[DFT-HSE06] ordered Hf0.25Zr0.75O2 in I-42m, no. 121: computed band gap = 5.83 eV
[HISS] Au2CdSnS3Se in Cm, no. 8: CBM effective mass = 0.28 mₑ
[DFT-PBEsol] Au3TaS4 in P-43m, no. 215: computed lowest direct bandgap = 1.039 eV
[M05-2X] BaCaAg2AsP in C2/m: computed band gap = 2.58 eV
[DFT-PBEsol] PdP2O6 in Pmna, no. 53, ε_[100] = +3%, uniaxial: average volume per atom = 13.7 Å3/atom [measured: unstrained PdP2O6 (Pmna): volume = 13.41 Å³/atom (diffraction)]
[PBEsol+D3(BJ)] RbHgBiBr3Cl3 in P1, no. 1 (remark: doubtful): orientationally averaged effective hole mass (harmonic average) = 4.548 mₑ
[r²SCAN+D3(BJ)] Zr2SSeTe2 in P3m1, no. 156, ε_[11-20] = +0.5%, uniaxial: softest optical mode frequency at q = 0 (negative if unstable) = 23.70 cm^-1
[PBEsol+D3(BJ)] Cs2InP in Amm2: average volume per atom = 37.3 Å3/atom
[PET-MAD-S 1.6 (machine-learned potential)] LiAlI4 in I-4, no. 82, ε_biax = -1% in the (100) plane: average volume per atom = 39.9 Å3/atom
[DFT-r2SCAN] ordered Cs0.5Rb0.5S in Pmc2_1, no. 26 (remark: without LO-TO splitting): maximum zone-center phonon frequency (no LO-TO splitting) = 456 cm^-1
[DD-RSH-CAM] MgHg2Te3 in Imm2, no. 44, 2 GPa: computed lowest direct bandgap = 1.312 eV
[PET-MAD-S 1.6 (machine-learned potential)] LaGa6Al in P4/mmm, no. 123: average volume per atom = 19.8 Å3/atom
[MACE-MPA-0 (machine-learned potential)] LaCuO3 in R-3c, no. 167, ε_[11-20] = +1.2%, uniaxial: softest optical mode frequency at q = 0 (negative if unstable) = 56.57 cm^-1
[LDA (VWN)] Co2TiSi2 in I4/mmm: DOS within ~0.2 eV of EF = 0.559 states/eV per atom
[PET-OMAD-S (machine-learned potential)] Ca3Zn2Ga in P4/mmm: average volume per atom = 23.6 Å3/atom
[DFT-PBEsol] MgTaNi2 in P4/mmm, no. 123: formation enthalpy = -0.19 eV atom⁻¹